First-principles data

| formula | symmetry | method | result | expt. |
|---|---|---|---|---|
| PdTa₂Se | C2/m, no. 12 | r2SCAN | net magnetic moment μ 0.00 μB per atom | - |
| WLi₂NaO₃F₃ | P2₁/m, no. 11 | r²SCAN+rVV10 | shear modulus G 32 GPa; tensile modulus 80 GPa | - |
| MnSiTeO₆ | P3̄1c, no. 163 | r²SCAN+U+rVV10 | ΔHf -2.02 eV per atom | - |
| Fe₃Hf₂Ge | P6₃/mmc, no. 194 | r2SCAN | cell volume per atom 14.6 Å³/atom | - |
| NiMoSi | Imma, no. 74 | r2SCAN | shear modulus G 148 GPa; tensile modulus 375 GPa | - |
| InBiGe₃Te₅ | R3m, no. 160 | r²SCAN+rVV10 | calculated band gap Eg 0.07 eV | - |
| argentic oxide | P2₁/c, no. 14 | r2SCAN | ΔHf -0.14 eV per atom | formation enthalpy = -3 kcal/mol (298 K) |
| Mo₄GdC₄ | I4/m, no. 87 | r2SCAN | cell volume per atom 12.7 Å³/atom | - |
| Zr(IO3)4 | P4/n | r²SCAN+rVV10 | cell volume per atom 15.2 Å³/atom | volume = 15.47 Å³/atom (diffraction) |
| AgBiTe2 | P3m1 | r²SCAN+rVV10 | theoretical density 7.32 g/cm^3; cohesive energy of the solid 2.85 eV per atom | AgBiTe2 (phase not stated): density = 8.14 g/cm³ (X-ray density) |
| Ru₆Zr₅As₆ | Im3̄m, no. 229 | PBE | theoretical density 8.83 g/cm^3; signed distance to the hull of all other phases (positive above) 115 meV atom⁻¹; cohesive energy of the solid 5.94 eV per atom; DOS(EF) 1.10 per eV per atom | - |
| CaC2O5 | Fdd2 | PET-MAD, harmonic (on a structure that the potential relaxed and DFT didn't) | MLIP-predicted lowest ω_opt(Γ) (< 0 if imaginary) -70 cm⁻¹; highest Γ-point phonon frequency without LO-TO splitting (machine-learning potential) 1719 cm⁻¹; lowest cell-doubling zone-boundary phonon frequency (MLIP, imaginary modes shown as negative) -29 cm⁻¹; largest imaginary phonon frequency from a machine-learning potential (given as negative, 0 if none) -70 cm⁻¹; upper limit of the phonon spectrum predicted by an ML potential 1793 cm⁻¹ | - |